First-principles data

We ran HSE06 hybrid DFT on tetragonal Sn2YZn (#129) (biaxial ε_∥ = +1%, (001) plane) and found that its electronic density of states near the Fermi level (within about 0.2 eV) is 0.353 states/eV per atom, its energy difference ΔE with respect to the unstrained lattice is 1.307 meV/atom and its mean in-plane normal stress in the tension-positive convention is 1.222 GPa.
We ran DFT (PBEsol) on tetragonal AuGaSr4 (#123) and found that its electronic density of states near the Fermi level (within about 0.2 eV) is 0.904 states/eV per atom, its shear modulus (VRH average) is 13.20 GPa, its Young's modulus (Voigt–Reuss–Hill average) is 33.13 GPa, its elastic stiffness constant C11 is 52.82 GPa, its elastic stiffness constant C12 is 10.85 GPa and its elastic stiffness constant C13 is 13.68 GPa.
When cubic Cu2InTa (#225) (biaxial ε_∥ = +3%, (110) plane) is calculated with r2SCAN meta-GGA, the electronic density of states near the Fermi level (within about 0.2 eV) is 0.450 states/eV per atom, the Fermi-surface average of v_F is 3.732 10⁵ m/s, the energy difference ΔE with respect to the unstrained lattice is 18.18 meV/atom and the mean in-plane normal stress in the tension-positive convention is 6.163 GPa.
When rhombohedral P4Te3 (#166) (P = 1.5 GPa) is calculated with OFR2, the electronic density of states near the Fermi level (within about 0.2 eV) is 0.174 states/eV per atom.
When rhombohedral C3Mo2Zr2 (#166) is calculated with r2SCAN+rVV10, the electronic density of states near the Fermi level (within about 0.2 eV) is 0.362 states/eV per atom.
We ran r2SCAN meta-GGA on bcc tantalum metal (under uniaxial strain of +2.4% in the [111] direction) and found that its electronic density of states near the Fermi level (within about 0.2 eV) is 1.316 states/eV per atom, its Fermi-surface average of v_F is 5.950 10⁵ m/s, its Drude ħω_p (rms average over x, y and z) is 8.751 eV, its ω_p (basal plane) is 8.745 eV, its ħω_p,c is 8.763 eV and its product of resistivity and electron mean free path, averaged over directions is 4.359 10⁻¹⁶ Ω m². As measured, unstrained Ta (Im-3m) has a plasma energy of 6.2 eV.
We ran r2SCAN meta-GGA on rhombohedral C3Nb2TaTi (#160) and found that its electronic density of states near the Fermi level (within about 0.2 eV) is 0.514 states/eV per atom.
When hexagonal CrIr3Mn3V (#187) (under uniaxial strain of +1% in the [11-20] direction) is calculated with r2SCAN meta-GGA, the electronic density of states near the Fermi level (within about 0.2 eV) is 1.289 states/eV per atom, the energy difference ΔE with respect to the unstrained lattice is 1.507 meV/atom and the uniaxial tensile stress (negative in compression) is 3.610 GPa.
When TiP-type ZrAs (P63/mmc) (+3.6% shear strain between [11-20] and [0001]) is calculated with HSE12, the electronic density of states near the Fermi level (within about 0.2 eV) is 0.232 states/eV per atom.
When cubic Ir2Mg (#227) is calculated with HISS, the electronic density of states near the Fermi level (within about 0.2 eV) is 0.626 states/eV per atom.
We ran HSE06 hybrid DFT on tetragonal BaPb3Pt (#107) (remark: doubtful) and found that its electronic density of states near the Fermi level (within about 0.2 eV) is 0.295 states/eV per atom.
We ran HSE06 hybrid DFT on orthorhombic AuSn2 (#58) and found that its electronic density of states near the Fermi level (within about 0.2 eV) is 0.250 states/eV per atom.
We ran r2SCAN+SOC on tetragonal Ag2BaSi2 (#139) and found that its electronic density of states near the Fermi level (within about 0.2 eV) is 0.352 states/eV per atom.
When WVS3Se (P3m1) (+0.5% biaxial strain in the (0001) plane) is calculated with rVV10, the electronic density of states near the Fermi level (within about 0.2 eV) is 0.335 states/eV per atom, the electron spin polarization in an energy window around E_F is -64.42 %, the largest single-site spin moment (m_max) is 0.777 μ_B, the energy difference ΔE with respect to the unstrained lattice is 0.691 meV/atom and the mean in-plane normal stress in the tension-positive convention is 1.126 GPa.
We ran r2SCAN meta-GGA on 1T-titanium diselenide (#164) (under uniaxial strain of +2.4% in the [1-100] direction, other dimensions fixed) and found that its electronic density of states near the Fermi level (within about 0.2 eV) is 0.216 states/eV per atom and its Fermi-surface average of v_F is 2.886 10⁵ m/s.
We ran SCAN+rVV10 on rhombohedral diniobium nitride (#166) (P = 8 GPa) and found that its electronic density of states near the Fermi level (within about 0.2 eV) is 0.669 states/eV per atom and its Fermi-surface average of v_F is 4.241 10⁵ m/s.
We ran MS2 on hexagonal In3Ir2Ta3 (#189) and found that its electronic density of states near the Fermi level (within about 0.2 eV) is 0.545 states/eV per atom.
We ran HSE06 hybrid DFT on tetragonal CuGe2PdSc (#119) (biaxial ε_∥ = -3.6%, (001) plane) and found that its electronic density of states near the Fermi level (within about 0.2 eV) is 0.303 states/eV per atom, its energy difference ΔE with respect to the unstrained lattice is 20.31 meV/atom and its mean in-plane normal stress in the tension-positive convention is -6.094 GPa.
We ran vdW-DF-cx on orthorhombic SeSiZr3 (#63) and found that its electronic density of states near the Fermi level (within about 0.2 eV) is 0.586 states/eV per atom.
We ran r2SCAN+SOC on tetragonal F5PdRb2 (#123) (biaxial ε_∥ = +1.2%, (100) plane) and found that its electronic density of states near the Fermi level (within about 0.2 eV) is 0.071 states/eV per atom, its energy difference ΔE with respect to the unstrained lattice is 1.425 meV/atom and its mean in-plane normal stress in the tension-positive convention is 0.956 GPa.
When tetragonal Al2Bi4SnZn (#121) is calculated with DFT (PBEsol), the electronic density of states near the Fermi level (within about 0.2 eV) is 0.066 states/eV per atom, the shear modulus (VRH average) is 19.01 GPa, the Young's modulus (Voigt–Reuss–Hill average) is 49.46 GPa, the elastic stiffness constant C11 is 57.97 GPa, the elastic stiffness constant C12 is 33.91 GPa and the elastic stiffness constant C13 is 32.58 GPa.
When hexagonal CuInTi (#194) is calculated with SCAN+rVV10, the electronic density of states near the Fermi level (within about 0.2 eV) is 0.803 states/eV per atom.
We ran HSE06 hybrid DFT on Y3Ir2CuAl3 (P-62m) and found that its electronic density of states near the Fermi level (within about 0.2 eV) is 0.417 states/eV per atom.
We ran DFT-LDA on BiAlPAs (P-4m2) and found that its electronic density of states near the Fermi level (within about 0.2 eV) is 0.218 states/eV per atom.
When orthorhombic GeSiSn (#44) is calculated with OFR2 (remark: doubtful: it relaxed to a cell whose proportions differ from the given one's by over 8%), the electronic density of states near the Fermi level (within about 0.2 eV) is 0.479 states/eV per atom and the Fermi-surface average of v_F is 11.77 10⁵ m/s.
We ran PBEsol+SOC on tetragonal Sc2Se3Te (#115) (in the unit cell of Y2TeSe3) and found that its electronic density of states near the Fermi level (within about 0.2 eV) is 0.253 states/eV per atom.
We ran DFT (PBEsol) on rhombohedral Cu2LaPt (#160) and found that its electronic density of states near the Fermi level (within about 0.2 eV) is 0.462 states/eV per atom, its Fermi-surface average of v_F is 4.331 10⁵ m/s, its shear modulus (VRH average) is 34.28 GPa, its Young's modulus (Voigt–Reuss–Hill average) is 92.01 GPa, its elastic stiffness constant C11 is 161.1 GPa and its elastic stiffness constant C12 is 72.92 GPa.
We ran BEEF-vdW on orthorhombic iron monoboride (#63) (shear strain of +6.75% between the [100] and [001] directions) and found that its electronic density of states near the Fermi level (within about 0.2 eV) is 0.714 states/eV per atom, its Fermi-surface average of v_F is 3.009 10⁵ m/s, its electron spin polarization in an energy window around E_F is -45.70 %, its largest single-site spin moment (m_max) is 1.600 μ_B, its energy difference ΔE with respect to the unstrained lattice is 23.80 meV/atom and its shear stress τ is 13.97 GPa. Measurements on unstrained FeB (Pnma) find an ordered moment of 1.1 μB (for Fe, 4 K, magnetisation).
We ran DFT (PBEsol) on tetragonal Al3Mg (#139) (in the unit cell of VAl3) and found that its electronic density of states near the Fermi level (within about 0.2 eV) is 0.343 states/eV per atom and its Fermi-surface average of v_F is 12.71 10⁵ m/s.
We ran DFT (PBEsol) on trigonal Cu3Mg2Ni (#164) (in the unit cell of NiCu3Al2) and found that its electronic density of states near the Fermi level (within about 0.2 eV) is 0.489 states/eV per atom.
When trigonal GaIn2Te3 (#164) (under biaxial strain of +2% in the (0001) plane, other dimensions fixed) is calculated with optB86b-vdW, the electronic density of states near the Fermi level (within about 0.2 eV) is 0.413 states/eV per atom.
When B2 ruthenium monosilicide (under uniaxial strain of -1.2% in the [111] direction) is calculated with TASK, the electronic density of states near the Fermi level (within about 0.2 eV) is 0.079 states/eV per atom.